Computed values

Within G0W0 with spin-orbit coupling, Hg2HfF6 [R3m] is found to have a calculated band gap of 4.38 eV.

H8Si7O3F6 [#1] was studied in HSE06 hybrid DFT, where its calculated band gap equals 3.98 eV.

Within r2SCAN meta-GGA, LaAu2Si2 [#139] is found to have a calculated band gap of 0.00 eV.

Within HSE06 hybrid DFT, anti-K2NiF4-type Ca4As2O is found to have a calculated band gap of 1.96 eV.

Li6BeO4 [#15] was studied in r2SCAN meta-GGA, where its calculated band gap equals 6.28 eV.

BiMgO(BO3) [#62] was studied in HSE06 hybrid DFT, where its calculated band gap equals 4.42 eV.

Within r2SCAN meta-GGA, YRhB2 [#62] is found to have a calculated band gap of 0.00 eV.

Within HSE06 hybrid DFT, (HF)4(ClF) [#1] is found to have a calculated band gap of 4.47 eV.

ZnC4O4 [I-4] was studied in HSE06 hybrid DFT, where its calculated band gap equals 3.50 eV.

Within TASK, zircon-type CeSiO4 is found to have a calculated band gap of 2.05 eV.

KAsH2 [#11] was studied in HSE06 hybrid DFT, where its calculated band gap equals 2.74 eV.

Rb2P3 [#69] was studied in HSE06 hybrid DFT, where its calculated band gap equals 1.35 eV.

Within HSE06 hybrid DFT, Li3Ba2F7 [#113] is found to have a calculated band gap of 8.70 eV.

As measured, Ga2AlN3 (alloy, P63mc) has a band gap of 4.09 eV (film, photoluminescence peak). Ga2AlN3 [#31] was studied in HSE06 hybrid DFT, where its calculated band gap equals 3.56 eV.

K3OBr [#194] was studied in HSE06 hybrid DFT, where its calculated band gap equals 1.90 eV.

V2CN [R-3m] was studied in r2SCAN meta-GGA, where its calculated band gap equals 0.00 eV.

Within HSE06 hybrid DFT, ordered Te2I0.5Br0.5 [#12] is found to have a calculated band gap of 0.39 eV.

NiSi3P4 [I-42m] was studied in HSE06 hybrid DFT, where its calculated band gap equals 0.91 eV.

When TiO2 (C2/m) is measured, the band gap is 3.0 eV (TiO2 (B), n-type). Within r2SCAN meta-GGA, TiO2(B) [#12] is found to have a calculated band gap of 3.20 eV.

Within HSE06 hybrid DFT, LiAuS [#70] is found to have a calculated band gap of 2.22 eV.

Within r2SCAN meta-GGA, KLiZnS2 [#119] is found to have a calculated band gap of 3.08 eV.

Measurements on NaSbS2 (C2/c) find a band gap of 1.73 eV (monoclinic, powder, 300 K, UV-Vis diffuse reflectance). Within HSE06 hybrid DFT, alpha-NaSbS2 is found to have a calculated band gap of 1.17 eV.

Within HSE06 hybrid DFT, LaZnSbO [#129] is found to have a calculated band gap of 0.59 eV.

Within r2SCAN meta-GGA, Sc2Be3P4 [P63mc] is found to have a calculated band gap of 0.00 eV.